Task: estimate the vdW-DF result for NiAs-type BiRh (remark: without LO-TO splitting).
Answer: maximum zone-center phonon frequency (no LO-TO splitting) 163 cm⁻¹

Task: estimate the HSE06 hybrid DFT result for tetragonal Hf3Fe2Ni intermetallic (space group P4/mmm, no. 123) (+3% uniaxial strain along [100]) (remark: without LO-TO splitting).
Answer: maximum zone-center phonon frequency (no LO-TO splitting) 245 cm⁻¹

Q: What does DFT (PBEsol) give for cubic Na2LiPb intermetallic (space group F-43m, no. 216) (remark: without LO-TO splitting)?
A: The maximum zone-center phonon frequency (no LO-TO splitting) is 229 cm⁻¹.

Q: What does DFT (PBEsol) give for rhombohedral magnesium scandium hafnium oxide (MgSc2HfO6) (space group R3, no. 146) (remark: without LO-TO splitting)?
A: The maximum zone-center phonon frequency (no LO-TO splitting) is 663 cm⁻¹.

Task: estimate the PET-OMAD-S (machine-learned potential) result for orthorhombic ordered PtCd0.5Zn0.5 (space group Pmmm, no. 47) (remark: without LO-TO splitting).
Answer: maximum zone-center phonon frequency (no LO-TO splitting) 186 cm⁻¹

Q: What does r2SCAN meta-GGA give for AlAgZn (space group P-6m2) (remark: without LO-TO splitting)?
A: The maximum zone-center phonon frequency (no LO-TO splitting) is 187 cm⁻¹.

Task: estimate the PET-OMAD-S (machine-learned potential) result for orthorhombic titanium vanadium ruthenium nitride (TiVRu2N2) (space group Imm2, no. 44) (remark: without LO-TO splitting).
Answer: maximum zone-center phonon frequency (no LO-TO splitting) 625 cm⁻¹

Task: estimate the r2SCAN meta-GGA result for tetragonal Cu2MgGeTe4 (space group I-42m, no. 121) (remark: without LO-TO splitting).
Answer: maximum zone-center phonon frequency (no LO-TO splitting) 264 cm⁻¹

Task: estimate the PET-MAD-S 1.6 (machine-learned potential) result for trigonal Ga3PAsSb (space group P3m1, no. 156) (remark: without LO-TO splitting).
Answer: maximum zone-center phonon frequency (no LO-TO splitting) 353 cm⁻¹

Task: estimate the DFT (PBEsol) result for trigonal Ga2NAs (space group P3m1, no. 156) (+1.5% biaxial strain in the (11-20) plane, other dimensions held) (remark: without LO-TO splitting).
Answer: maximum zone-center phonon frequency (no LO-TO splitting) 585 cm⁻¹

Q: What does MACE-MPA-0 (machine-learned potential) give for tetragonal barium lanthanum hafnium oxide (BaLaHf2O6) (space group P4/mmm, no. 123) (remark: without LO-TO splitting)?
A: The maximum zone-center phonon frequency (no LO-TO splitting) is 619 cm⁻¹.

As measured, HfSiO4 (I41/amd) has a highest zone-centre phonon of 1018 cm⁻¹ (Raman spectroscopy).
Q: What does r2SCAN+D3(BJ) give for scheelite-type HfSiO4 (space group I41/a, no. 88) (remark: without LO-TO splitting)?
A: The maximum zone-center phonon frequency (no LO-TO splitting) is 908 cm⁻¹.

Q: What does DFT (PBEsol) give for cubic CuPd2Sn intermetallic (space group Fm-3m, no. 225) (on the lattice of HfPd2Sn) (remark: without LO-TO splitting)?
A: The maximum zone-center phonon frequency (no LO-TO splitting) is 125 cm⁻¹.

Task: estimate the r2SCAN meta-GGA result for Hf2B3C (space group Imm2) (remark: without LO-TO splitting).
Answer: maximum zone-center phonon frequency (no LO-TO splitting) 864 cm⁻¹

Task: estimate the MACE-MPA-0 (machine-learned potential) result for tetragonal magnesium nickel oxide (MgNiO2) (space group I41/amd, no. 141) (+1% biaxial strain in the (001) plane) (remark: not the ground state; without LO-TO splitting).
Answer: maximum zone-center phonon frequency (no LO-TO splitting) 430 cm⁻¹

Task: estimate the DFT (PBEsol) result for Fr2NaGaF6 (space group Fm-3m) (on the lattice of Fr2NaInF6) (remark: without LO-TO splitting).
Answer: maximum zone-center phonon frequency (no LO-TO splitting) 458 cm⁻¹

Q: What does DFT (PBEsol) give for tetragonal Sc2O2ClBr (space group P4mm, no. 99) (remark: without LO-TO splitting)?
A: The maximum zone-center phonon frequency (no LO-TO splitting) is 608 cm⁻¹.

Q: What does DFT (PBEsol) give for tetragonal barium gallium oxide (BaGa2O4) (space group I41/a, no. 88) (remark: without LO-TO splitting)?
A: The maximum zone-center phonon frequency (no LO-TO splitting) is 640 cm⁻¹.

Task: estimate the PET-OMAD-S (machine-learned potential) result for tetragonal WTaSi2As2 (space group P4mm, no. 99) (remark: without LO-TO splitting).
Answer: maximum zone-center phonon frequency (no LO-TO splitting) 439 cm⁻¹

Q: What does DFT (PBEsol) give for hexagonal vanadium ruthenium germanide (VRuGe) (space group P-6m2, no. 187) (on the lattice of NbRuGe) (remark: without LO-TO splitting)?
A: The maximum zone-center phonon frequency (no LO-TO splitting) is 255 cm⁻¹.

Q: What does DFT (PBEsol) give for orthorhombic yttrium gallium arsenide (Y4GaAs5) (space group Imm2, no. 44) (remark: without LO-TO splitting)?
A: The maximum zone-center phonon frequency (no LO-TO splitting) is 229 cm⁻¹.

Task: estimate the PET-OMAD-S (machine-learned potential) result for rhombohedral indium phosphide (In3P2) (space group R-3m, no. 166) (on the lattice of In3As2) (remark: without LO-TO splitting).
Answer: maximum zone-center phonon frequency (no LO-TO splitting) 189 cm⁻¹

Q: What does DFT (PBEsol) give for orthorhombic Sn4SrSe2S3 (space group Immm, no. 71) (remark: without LO-TO splitting)?
A: The maximum zone-center phonon frequency (no LO-TO splitting) is 226 cm⁻¹.

Task: estimate the HSE06 hybrid DFT result for monoclinic Cu4Ca2Te3Se (space group Cm, no. 8) (at 6 GPa) (remark: without LO-TO splitting).
Answer: maximum zone-center phonon frequency (no LO-TO splitting) 235 cm⁻¹

Q: What does PET-OMAD-S (machine-learned potential) give for HgBe2S2Se (space group R3m) (remark: without LO-TO splitting)?
A: The maximum zone-center phonon frequency (no LO-TO splitting) is 584 cm⁻¹.

Task: estimate the HSE06 hybrid DFT result for cubic CuPtAgAl intermetallic (space group F-43m, no. 216) (remark: without LO-TO splitting).
Answer: maximum zone-center phonon frequency (no LO-TO splitting) 226 cm⁻¹

Q: What does DFT-LDA give for orthorhombic LiO2Cl (space group Cmcm, no. 63) (remark: doubtful: it relaxed to a cell whose proportions differ from the given one's by over 8%; without LO-TO splitting)?
A: The maximum zone-center phonon frequency (no LO-TO splitting) is 826 cm⁻¹.

Q: What does r2SCAN meta-GGA give for orthorhombic Rb2SiP2 (space group Ibam, no. 72) (remark: without LO-TO splitting)?
A: The maximum zone-center phonon frequency (no LO-TO splitting) is 479 cm⁻¹.

Q: What does r2SCAN+rVV10 give for rhombohedral SnScSbTe4 (space group R3m, no. 160) (-1% uniaxial strain along [0001]) (remark: without LO-TO splitting)?
A: The maximum zone-center phonon frequency (no LO-TO splitting) is 231 cm⁻¹.

Q: What does rVV10 give for monoclinic Pb2SrO2F2 (space group C2/m, no. 12) (remark: without LO-TO splitting)?
A: The maximum zone-center phonon frequency (no LO-TO splitting) is 418 cm⁻¹.

Q: What does r2SCAN+D3(BJ) give for trigonal ordered PtSe1.5Te0.5 (space group P3m1, no. 156) (remark: without LO-TO splitting)?
A: The maximum zone-center phonon frequency (no LO-TO splitting) is 222 cm⁻¹.

Q: What does PET-OMAD-S (machine-learned potential) give for rhombohedral cadmium mercury zinc selenide (CdHg2Zn2Se5) (space group R3m, no. 160) (on the lattice of CdHg2Zn2S5) (remark: without LO-TO splitting)?
A: The maximum zone-center phonon frequency (no LO-TO splitting) is 273 cm⁻¹.